We ran r²SCAN+rVV10 on Cs₂NaFeCl₆ double perovskite(1 1 0) (14.5 Å thick layer) and found that its net magnetic moment μ is 0.50 Bohr magnetons per atom.
We ran DFT (PBEsol) on MnPtGe (P-6m2) and found that its net magnetic moment μ is 1.17 Bohr magnetons per atom. As measured, MnPtGe (P-62c) has a saturation moment per atom of 1.1 μB (powder, 1.8 K, SQUID magnetometry).
When TiVO4 (Imm2) is calculated with HSE06 hybrid DFT, the net magnetic moment μ is 0.17 Bohr magnetons per atom.
We ran DFT (PBEsol) on the (001) surface of Mo2VO6 (P42/mnm) (16.6 Å film) and found that its net magnetic moment μ is 0.12 Bohr magnetons per atom.
We ran PBEsol+SOC on TiTaO₄ (P2/c) and found that its net magnetic moment μ is 0.17 Bohr magnetons per atom.
We ran HSE06 hybrid DFT on Pu3Ga (Pm-3m) (remark: not the ground state) and found that its net magnetic moment μ is 4.36 Bohr magnetons per atom.
We ran r2SCAN meta-GGA on FePtNi₃ (Cm) and found that its net magnetic moment μ is 1.09 Bohr magnetons per atom.
We ran DFT (PBEsol) on FeCo₃Ga₂ (P4/mmm) and found that its net magnetic moment μ is 0.86 Bohr magnetons per atom.
When PdNi₄(1 0 0) (C2/m) (7.2 Å thick layer) is calculated with rMS-RPBEl, the net magnetic moment μ is 0.69 Bohr magnetons per atom.
We ran WC on LaFe (R3̄m) and found that its net magnetic moment μ is 0.60 Bohr magnetons per atom.
We ran r2SCAN meta-GGA on RuFeAl₂(1 1 0) (Fm3̄m) (6.2 Å thick layer) and found that its net magnetic moment μ is 0.69 Bohr magnetons per atom.
We ran r²SCAN+rVV10 on Ba₂CaRuFe₂O₉ (P3̄m1) and found that its net magnetic moment μ is 0.77 Bohr magnetons per atom.